Calculated properties

At the HISS level, rhombohedral Pt2Al3 (R-3m, #166) shows a calculated bandgap of 0.0 eV.
According to LDA (VWN), cubic CuPdAs (F-43m, #216) has a calculated bandgap of 0.0 eV.
According to HSE, TiWCrC3 (P3m1) (on the lattice of TiWTaC3) has a calculated bandgap of 0.0 eV.
According to r²SCAN, Zr3NbSi2C2 (P3m1) has a calculated bandgap of 0.0 eV.
According to BEEF-vdW, tetragonal MoCu3 (P4/mmm, #123) (at the lattice parameters of TaCu3) has a calculated bandgap of 0.0 eV.
At the HSE level, V3CuAg (Cmcm) shows a calculated bandgap of 0.0 eV.
According to TASK, rhombohedral AlBN2 (R3m, #160) has a calculated bandgap of 4.1 eV.
According to HSE, HgZn4S4Se (R3m) has a calculated bandgap of 1.1 eV.
According to PBE0, cubic barium difluoride (Fm-3m, #225) has a calculated bandgap of 9.6 eV. In the lab, BaF2 (Fm-3m) shows a band gap of 10.6 eV.
At the HSE level, rhombohedral Li3MoO3F3 (R3, #146) shows a calculated bandgap of 5.6 eV.
At the SCAN0 level, BaMgO2 (P4/nmm) (at 16 GPa) shows a calculated bandgap of 5.3 eV.
According to optB86b-vdW, Ti2Cr (Cmcm) has a calculated bandgap of 0.0 eV.
According to r2SCAN+rVV10, MgCu5 (P6/mmm) has a calculated bandgap of 0.0 eV.
At the HSE level, KLiCdO2 (C2/m) shows a calculated bandgap of 2.6 eV.
At the DD-r2SCANH level, CdZn2SSe2 (Cm) (+2% uniaxial strain along [100]) shows a calculated bandgap of 2.4 eV.
According to PBE0, CdO (P3m1) has a calculated bandgap of 1.7 eV. When CdO (Fm-3m) is measured, the optical gap is 2.2 eV.
At the evGW@r2SCAN level, tetragonal ordered Mg0.5Zn0.5O (I4_1/amd, #141) (under biaxial strain of -1.5% in the (001) plane) shows a calculated bandgap of 5.0 eV. Experimentally, Mg0.5Zn0.5O (alloy, P63mc) has a band gap of 4.5 eV (film).
According to HSE, trigonal InGa2Al3P6 (P3m1, #156) has a calculated bandgap of 2.0 eV.
At the HISS level, tetragonal BaSe2S (P-42_1m, #113) (under uniaxial strain of -3% in the [100] direction, other dimensions fixed) shows a calculated bandgap of 2.3 eV.
According to GGA-PBEsol, tetragonal ordered Cs0.5K0.5GaPb (P4mm, #99) has a calculated bandgap of 0.0 eV.
According to HSE, cubic ordered Al0.25In0.75Se (Pm-3m, #221) has a calculated bandgap of 0.0 eV.
According to TPSS, cubic Laves phase TiCo2 has a calculated bandgap of 0.0 eV.
According to HSE, rhombohedral LuScO2 (R-3m, #166) has a calculated bandgap of 0.0 eV.
According to HSEsol, monoclinic Ta4Ni5Ir3 (C2/m, #12) has a calculated bandgap of 0.0 eV.